Simulation summary

Crystal; Space group; Case; Method; Remark; Volume per atom [A^3/atom]; observed
orthorhombic Sn₄Co; Ccce; -; HSE06; -; 21.7; -
K2InF5; P4/mmm; -; HSE06; -; 20.3; -
tetragonal GaSrSi; I4₁md; -; PET-MAD-S 1.6 (machine-learned potential); -; 23.3; -
monoclinic ZrMg₂O₄; C2/m; -; HSE06; -; 12.9; -
rhombohedral Sr₂AsI; R3̄m; uniaxial strain ∥ [11̄00]: +1.5%; r²SCAN; -; 36.5; -
hexagonal In₂RuZr₆; P6̄2m; -; SevenNet-l3i5 (machine-learned potential); -; 22.2; -
rhombohedral ReB₃; R3̄m; -; HISS+SOC; -; 8.9; -
LaZr2Ir2; I4/mmm; at 3 GPa; mBEEF; -; 21.8; -
tetragonal BeS; P4₂/mnm; -; N12; -; 14.4; -
B4NPAs2; P-4m2; -; PET-OMAD-S (machine-learned potential); -; 11.0; -
orthorhombic HfCdZnO₄; Amm2; -; r²SCAN+D3(BJ)-ATM; -; 12.8; -
orthorhombic AlGa₃As₂Sb₂; Pmm2; -; r²SCAN; -; 25.8; -
orthorhombic CdPb₃SeTe₃; Amm2; -; BLYP; doubtful: it relaxed to a cell whose proportions differ from the given one's by over 8%; 39.6; -
orthorhombic Cd₃Be₂STe₄; Imm2; -; HSE06; -; 27.4; -
rhombohedral Cd₃MgSSe₃; R3m; (0001)-plane biaxial strain: -1%; PBEsol; -; 26.4; -
MoCu2Al; P4/mmm; -; SevenNet-l3i5 (machine-learned potential); -; 13.6; -
tetragonal Hg₃SSe₂; I4̄m2; -; HSE06; -; 28.3; -
trigonal MoNbTa₂P₄; P3m1; -; LDA; -; 15.0; -
rhombohedral GaIn₄PSb₄; R3m; -; SevenNet-l3i5 (machine-learned potential); -; 33.4; -
triclinic CsSiS₃; P1̄; uniaxial strain ∥ [100]: +0.75%; r²SCAN; -; 28.4; -
1T-PtS2; P-3m1; at 1.5 GPa; r²SCAN+D3(BJ); -; 17.6; PtS2 (P-3m1) at ambient pressure: volume 18.26 Å³/atom (diffraction)
tetragonal ordered Mg₀.₂₅Zn₀.₇₅O; I4/mmm; -; PBEsol; -; 9.7; -
rhombohedral Al₂GaB₂Sb₅; R3m; -; LDA; -; 23.9; -
zincite (ZnO); -; -; PBEsol; -; 11.8; volume 11.90 Å³/atom (293 K, diffraction)
orthorhombic Ni₅Ge; Cmmm; -; r²SCAN; -; 10.9; -
monoclinic Au₂RbCs₃P₂; Pm; -; r²SCAN; -; 34.3; -
tetragonal GaSc₂N₃; I4/mmm; (001)-plane biaxial strain: -1%; MACE-MPA-0+D3(BJ) (machine-learned potential); -; 10.6; -
cubic Ag₅Sr; F4̄3m; -; PET-OMat-S (machine-learned potential); -; 21.5; Ag5Sr (P6/mmm): volume 21.47 Å³/atom (diffraction)
trigonal V₃NbCN₃; P3m1; -; PBEsol; -; 9.1; -
hexagonal PdPt; P6₃/mmc; -; PET-MAD-S 1.6 (machine-learned potential); -; 15.2; -
tetragonal Au₂YBa; P4/mmm; -; r²SCAN; -; 27.0; -
tetragonal Ga₂AlCo₂Ir; I4mm; -; SevenNet-l3i5 (machine-learned potential); -; 12.6; -